Simulation summary

Formula & Space group & Case & Method & Remark & Result & expt. \\
\hline
W$_3$MoSi$_8$ & C2/m & -1.5% uniaxial strain along [010] & PBEsol & - & largest Si–ligand distance in the first coordination shell 2.624 Å; mean transverse strain ε$_{trans}$ 0.300 % & - \\
AlBN$_2$ & P-6m2 & at 4.5 GPa & HSE06 & - & calculated bandgap energy 3.16 eV & - \\
CoSbS & P2$_1$3 & -1% uniaxial strain along [001] & PET-OMAD-S (machine-learned potential) & - & strain-induced change in total energy 1.247 meV/atom; stress along the uniaxial loading direction (positive for tension) -2.513 GPa & - \\
PbSiP$_2$ & P3m1 & +1.6% biaxial strain in the (0001) plane & SevenNet-l3i5+D3(BJ) (machine-learned potential) & - & strain-induced change in total energy 2.841 meV/atom; average in-plane stress (tensile positive) 1.141 GPa & - \\
Na2CO3 & C2/m & +1.5% biaxial strain in the (001) plane, other dimensions held & r2SCAN & - & strain-induced change in total energy 2.400 meV/atom; average in-plane stress (tensile positive) 2.189 GPa & - \\
stannite Cu$_2$HgSiTe$_4$ & I-42m & - & RPBE & - & calculated direct gap E$_g$,dir 0.249 eV & - \\
MgSnBi2 & R3m & - & LDA+SOC & doubtful: it includes the strain energy of another functional's geometry & formation energy per atom 0.01 eV atom⁻¹ & - \\
Ag$_{11}$CuSn$_4$ & Amm2 & - & PBEsol & - & formation energy per atom -0.03 eV atom⁻¹ & - \\
BiRuO$_3$ & R3c & - & PBEsol & - & lattice parameter along the a axis 5.735 Å; cell parameter along the c axis 12.41 Å; mass density 10.09 g/cm3; average nearest-neighbor distance ⟨d$_{NN}$⟩ 2.098 Å; minimum first-shell distance around Bi 2.355 Å; largest Bi–ligand distance in the first coordination shell 2.442 Å & - \\
Ge2HfN4 & R3m & - & PBEsol & doubtful & formation energy per atom -0.49 eV atom⁻¹ & - \\
beta-Ge$_3$N$_4$ & P6$_3$/m & +1% biaxial strain in the (0001) plane & PBEsol & without LO-TO splitting & highest optical phonon frequency at Γ 874 1/cm & unstrained Ge3N4 (Fd-3m): highest zone-centre phonon = 856 cm⁻¹ (powder, Raman spectroscopy) \\
AgCu$_2$Ga & P4/mmm & - & LDA & - & near-Fermi-level density of states (DOS, window half-width ≈ 0.2 eV) 0.267 states/eV per atom; average band velocity magnitude at E$_F$ 10.55 10⁵ m/s & - \\